Calculations on TiNi4Au (F-43m, #216) (at 2.5 GPa) with r2SCAN yield a computed band-gap energy of 0.00 eV.

Calculations on HfPdNiGa (F-43m, #216) (on the lattice of TiPdNiGa) with PBEsol yield a magnetic moment per atom of 0.00 μ_B/atom.

With r2SCAN, we obtain for FeCu8 (I4/mmm, #139) a computed band-gap energy of 0.00 eV.

In experiments on unstrained BaBiO3 (C2/m), the volume is 16.35 Å³/atom (diffraction). Calculations on monoclinic BaBiO3 (C2/m) (+3% uniaxial strain along [001]) with HSE06 yield an average volume per atom of 16.6 A^3/atom.

With r2SCAN, we obtain for Sc4Ta2O11 (P-1, #2) a theoretical density of 6.269 g/cm³, an average nearest-neighbor distance of 2.012 Å, a lattice constant a of 6.117 Å, a unit cell dimension b of 7.194 Å, a cell length c of 9.268 Å and an average first-shell bond length around the Sc site of 2.122 Å.

With r2SCAN, we obtain for PbCd4Se2Te3 (I-4m2, #119) an average volume per atom of 34.8 A^3/atom.

With r2SCAN, we obtain for CuAuAl2S4 (I-4, #82) (at 2 GPa) a hole effective mass (harmonic mean over directions) of 0.990 m₀.

Calculations on TlMgSbBr6 (P-31c, #163) with HSE06 yield a formation energy per atom of -1.10 eV atom⁻¹.

With HSE06, we obtain for Sr4Zr3O10 (I4/mmm, #139) (+1% uniaxial strain along [100]) a cell length c of 29.14 Å, a theoretical density of 5.181 g/cm³, an average nearest-neighbor distance of 2.205 Å, a smallest first-neighbour distance of zirconium of 2.061 Å, a longest Zr bond length in the first coordination shell of 2.095 Å and an average Poisson strain of -0.194 %.

With optB88-vdW, we obtain for Cr2ZnN (P63/mmc, #194) a bulk modulus of 172 GPa.

With AM05, we obtain for La3Ni2N6 (I4/mmm, #139) (remark: not the ground state; doubtful: it includes the strain energy of another functional's geometry) a formation energy per atom of -0.48 eV atom⁻¹.

With r2SCAN+rVV10, we obtain for Ag2FeCuP2O8 (P-4, #81) a maximum spin magnetic moment on a single atom of 3.621 μB.

With TASK, we obtain for Ca3Ga2O6 (I4/mmm) (+2% uniaxial strain along [100]) an E_onset (α = 10 μm⁻¹) of 6.007 eV, a reflectance (589 nm) of 8.169 %, an optical constant n at 589 nm of 1.800, an absorption index k at 589 nm of 0.000, an optical constant n at 193 nm of 2.061 and an absorption index k at 193 nm of 0.185.

Calculations on BaAg2Sn3 (P6/mmm, #191) with PBEsol yield a mean density of states in a window of roughly ±0.2 eV centred on E_F of 0.413 states/eV per atom, a Hill-averaged shear modulus G_H of 15.19 GPa, a Young's modulus (Voigt–Reuss–Hill average) of 41.75 GPa, an elastic stiffness c11 of 69.44 GPa, an elastic stiffness c12 of 41.11 GPa and an elastic stiffness c13 of 44.25 GPa.

Calculations on CoIr3Ge2 (P-6m2, #187) (at 8 GPa) with PBEsol yield an average volume per atom of 13.2 A^3/atom.

Calculations on Mg2PbF6 (P-31m) with PET-MAD-S 1.6 (machine-learned potential) yield a formation energy per atom of -3.41 eV atom⁻¹.

With mBJ, we obtain for SiC2N4 (Pn-3m) (+3% biaxial strain in the (001) plane, other dimensions held) a computed band-gap energy of 5.72 eV.

With PBEsol, we obtain for PbAg2GeO4 (I222) (at 12 GPa) a computed band-gap energy of 0.58 eV.

With r2SCAN, we obtain for NbCu3Al8 (C222, #21) (at 12 GPa) a mean density of states in a window of roughly ±0.4 eV centred on E_F of 0.289 states/eV per atom.

With r2SCAN+rVV10, we obtain for Ta5WMo6 (Immm, #71) a mean density of states in a window of roughly ±0.4 eV centred on E_F of 0.592 states/eV per atom.

Calculations on C14H24N2NiO15P4 (C2/c, #15) (at 1 GPa) with r2SCAN yield a magnetic moment per atom of 0.03 μ_B/atom.

With SG4, we obtain for PdHF6 (C2/m, #12) (+0.75% biaxial strain in the (001) plane) (remark: doubtful: the average over energy may be far from the value at the Fermi level itself, and can even change the other way) a mean density of states in a window of roughly ±0.2 eV centred on E_F of 0.757 states/eV per atom.

With r2SCAN+rVV10, we obtain for SrGe2I6 (C2/m, #12) (+1% biaxial strain in the (001) plane) (remark: doubtful) a hole effective mass (harmonic mean over directions) of 0.861 m₀.

Calculations on BaSr4SnS6 (C2/m, #12) with r2SCAN yield an average volume per atom of 28.2 A^3/atom.